Computed values

InBi (indium bismuthide) (#225) by r²SCAN -> volume per atom 31 Å^3/atom; vs measured: InBi (P4/nmm): volume = 29.88 Å³/atom (diffraction)
Al$_{6}$PSb$_{5}$ (#47), at 4.5 GPa by BEEF-vdW -> volume per atom 20 Å^3/atom